DFT results

Within PBEsol, NaNO<sub>2</sub> [Imm2] (+0.5% isotropic strain within the (010) plane) is found to have a lowest optical phonon at the zone centre (negative if imaginary) of 127.8 cm⁻¹.

YLu3Ni4Sb4 [P-43m] was studied in PET-OMAD-S (machine-learned potential), where its bulk modulus equals 105 GPa.

Within LDA, InGaN<sub>2</sub> (indium gallium nitride) [P3m1] (-1% isotropic strain within the (0001) plane) is found to have an energy relative to the unstrained cell of 2.535 meV/atom and a mean in-plane stress, positive in tension of -3.123 GPa.

Within vdW-DF, ZnSiN<sub>2</sub> [R3m] (-1.5% isotropic strain within the (0001) plane) is found to have a hole mass (harmonic mean over directions) of 0.627 m_e, an energy relative to the unstrained cell of 6.237 meV/atom and a mean in-plane stress, positive in tension of -5.802 GPa.

Within r2SCAN, TiHfCN [P3m1] is found to have an energy of formation of -1.29 eV/atom.

rock-salt PbSe (under biaxial strain of +2.25% in the (001) plane, other dimensions fixed) was studied in WC, where its energy relative to the unstrained cell equals 12.06 meV/atom and its mean in-plane stress, positive in tension equals 2.943 GPa.

Within LDA, In<sub>2</sub>AlP<sub>2</sub>As [I-4m2] (with the lattice vectors of In<sub>2</sub>GaP<sub>2</sub>As) is found to have a theoretical band gap of 0.88 eV.

Within revTPSS, wulfenite (PbMoO<sub>4</sub>) (remark: doubtful: it includes the strain energy of another functional's geometry) is found to have an energy of formation of -1.77 eV/atom. In experiments on it, the formation enthalpy is -1051.9 kJ/mol (wulfenite, 298.15 K).

Within PBEsol, NbSiAs [P4/nmm] is found to have a volume of 15.8 Å³/atom. When it is measured, the volume is 16.04 Å³/atom (diffraction).

CdSnS<sub>2</sub> (cadmium tin sulfide) [P-4m2] was studied in PBEsol (remark: doubtful), where its mean electron mass equals 0.34 m_e.

SiGe [P-6m2] (+1.2% isotropic strain within the (0001) plane) was studied in PBE0, where its theoretical band gap equals 1.62 eV. In the lab, Si0.5Ge0.5 (alloy, amorphous) shows an optical gap of 1.43 eV (film, hydrogenated a-Si,Ge:H, about 50 at.% Ge, magnetron sputtered, Tauc plot).

Within MACE-MPA-0 (machine-learned potential), Cd2SSe [P-4m2] (-1.6% biaxial strain in the (001) plane) is found to have an energy relative to the unstrained cell of 1.640 meV/atom and a mean in-plane stress, positive in tension of -0.591 GPa.

Ge<sub>2</sub>STe [R-3m] was studied in PBEsol, where its volume equals 22.2 Å³/atom.

Within PBEsol, BaAlSiH [P3m1] (-1.6% uniaxial strain along [0001]) is found to have an elastic constant C33 of 64.68 GPa, an elastic constant C44 of 47.24 GPa, an energy relative to the unstrained cell of 0.961 meV/atom, a uniaxial stress, positive in tension of -0.887 GPa, a Poisson's ratio (Hill average) of 0.193 and a longitudinal speed of sound in a polycrystal of 5.293 km/s.

Within PBEsol, delafossite CuAlO<sub>2</sub> [R-3m] (at a pressure of 16 GPa) is found to have a lattice constant a of 2.758 Å, a lattice constant c of 16.71 Å, a density of 5.543 g/cm³, a mean distance to the nearest neighbour of 1.831 Å, a shortest distance from Cu to its first shell of neighbours of 1.820 Å and a longest distance from Cu to its first shell of neighbours of 1.820 Å. Measurements on CuAlO2 (delafossite, R-3m) at ambient pressure find a = 2.857, c = 16.939 Å. Measurements on CuAlO2 (rhombohedral, R-3m) at ambient pressure find a density of 5.104 g/cm³ (X-ray).

Sr<sub>2</sub>NH [R-3m] (+2.4% uniaxial deformation along [11-20]) was studied in SevenNet-0+D3(BJ) (machine-learned potential), where its energy relative to the unstrained cell equals 2.283 meV/atom and its uniaxial stress, positive in tension equals 1.582 GPa.